## zinc-blende tin carbide
r²SCAN+rVV10 results
computed minimum direct band gap: 0.996 eV

## BaS (P63/mmc)
HSE06@PBE results
computed minimum direct band gap: 3.352 eV
experiment: BaS (NaCl type, Fm-3m): smallest direct gap = 3.94 eV (single crystal, 2 K, direct gap at X point)

## Pb3CdS4 (R-3m), +1% biaxial strain in the (0001) plane
GGA-PBE results
computed minimum direct band gap: 0.693 eV

## Ba2SrTi3O9 (Pm, No. 6), +1.2% biaxial strain in the (001) plane
LDA results
computed minimum direct band gap: 2.131 eV

## Pb2ZrHfO6 (I4mm, No. 107)
HSE06 results
computed minimum direct band gap: 3.706 eV

## BaCaF2Cl2 (R-3m, No. 166), at 2 GPa
HSE06@PBE results
computed minimum direct band gap: 5.330 eV

## SnSi5N8 (Pm, No. 6), on the lattice of GeSi5N8
HSE06@PBE results
computed minimum direct band gap: 4.894 eV

## gamma-germanium nitride
HSE06@PBE results
computed minimum direct band gap: 3.093 eV

## gallium arsenide (GaAs), -1.2% biaxial strain in the (110) plane
GW (G0W0@PBE) results
computed minimum direct band gap: 1.031 eV
experiment: unstrained GaAs (zincblende, F-43m): band gap = 1.42 eV (300 K, spectroscopic ellipsometry)

## forsterite (Mg2SiO4) (Pnma), +0.75% uniaxial strain along [100]
GGA-PBE results
computed minimum direct band gap: 4.653 eV
experiment: unstrained Mg2SiO4 (forsterite, Pnma): band gap = 7.8 eV

## double perovskite strontium magnesium tungstate (I4/m, No. 87), -2% biaxial strain in the (001) plane
revPBE+SOC results
computed minimum direct band gap: 3.131 eV
experiment: unstrained Sr2MgWO6 (I4/m): optical gap = 3.6 eV (at room temperature, from the onset of optical absorption)

## InAlN2 (P3m1), +2% uniaxial strain along [0001]
HSE06@PBE results
computed minimum direct band gap: 1.728 eV
experiment: Al0.5In0.5N (alloy, wurtzite, P63mc): optical gap = 2.56 eV (film, sputtered on sapphire, degenerate n-type 10^20-10^21 cm-3, Burstein-Moss shifted)

## Mo2S3Se (P2_1/m, No. 11), -1.2% biaxial strain in the (001) plane
HSE06@PBE results
computed minimum direct band gap: 1.781 eV

## Sn9Pb3O16 (C222, No. 21)
PBE0 results
computed minimum direct band gap: 1.790 eV

## Hf2ZrSe6 (P-3m1, No. 164)
HSE06@PBE results
computed minimum direct band gap: 2.036 eV

## AgInS2 (R3m)
HSE06@PBE results
computed minimum direct band gap: 1.666 eV
experiment: AgInS2 (chalcopyrite, I-42d): band gap = 1.9 eV (direct, at unspecified low temperature, electroreflectance)